When Fe9AlZn2 (P-3m1) is calculated with r²SCAN+rVV10, the density of states within about 0.4 eV of the Fermi level is 0.585 states/eV per atom, the spin polarisation near the Fermi level is -64.90 %, the largest spin moment on one atom is 2.673 μB and the energy of mixing from Fe3Zn and Fe3Al in the Pm-3m structure is -2.614 meV/atom.
When Mg3Y6Cu2Ni (Cmmm) (+1% biaxial strain in the (010) plane, other dimensions held) is calculated with HSE06, the density of states within about 0.4 eV of the Fermi level is 0.563 states/eV per atom.
We ran optB88-vdW on the Zr-Zn-Ag-In compound Zr2ZnAgIn2 (P-6m2) and found that its density of states within about 0.4 eV of the Fermi level is 0.582 states/eV per atom.
When yttrium hafnium zirconium phosphide (Y3Hf2ZrP6) (C2/m) is calculated with BEEF-vdW, the density of states within about 0.4 eV of the Fermi level is 0.361 states/eV per atom and the energy of mixing from YHfP2 and YZrP2 in the R-3m structure is -0.411 meV/atom.
When LaSi3Ge2 (Imm2) is calculated with HSE06, the density of states within about 0.4 eV of the Fermi level is 0.363 states/eV per atom, the highest zone-centre vibration of the computed cell is 331.2 cm⁻¹ and the energy of mixing from LaGe5 and LaSi5 in the Immm structure is 35.48 meV/atom.
When the Fe-Co-Sn compound FeCoSn4 (I422) is calculated with WC, the density of states within about 0.4 eV of the Fermi level is 0.771 states/eV per atom, the spin polarisation near the Fermi level is -30.35 % and the largest spin moment on one atom is 1.203 μB.
When tetragonal Fe2B (I4/mcm) is calculated with HSEsol, the density of states within about 0.4 eV of the Fermi level is 0.311 states/eV per atom, the spin polarisation near the Fermi level is -22.46 % and the largest spin moment on one atom is 2.825 μB. In experiments on it, the ordered moment is 1.9 μB (tetragonal CuAl2-type, for Fe).
We ran optB88-vdW on the Au-In compound AuIn (P4/nmm) and found that its density of states within about 0.4 eV of the Fermi level is 0.360 states/eV per atom.
We ran r2SCAN on SrRu2SiAs (I4mm) and found that its density of states within about 0.4 eV of the Fermi level is 0.447 states/eV per atom and its highest zone-centre vibration of the computed cell is 388.4 cm⁻¹.
We ran optB86b-vdW on niobium tin sulfide (NbSnS4) (C2/m) and found that its density of states within about 0.4 eV of the Fermi level is 0.360 states/eV per atom.
We ran HISS on the Ni-Ir-Co compound NiIrCo2 (F222) (remark: doubtful: the cell isn't fully relaxed) and found that its density of states within about 0.4 eV of the Fermi level is 0.350 states/eV per atom, its spin polarisation near the Fermi level is -44.20 % and its largest spin moment on one atom is 2.445 μB.
We ran PBEsol on Si6CSn3Ge2 (C2) and found that its density of states within about 0.4 eV of the Fermi level is 0.121 states/eV per atom, its highest zone-centre vibration of the computed cell is 635.2 cm⁻¹ and its energy of mixing from Si6CGe5 and Si6CSn5 in the C2 structure is 50.61 meV/atom.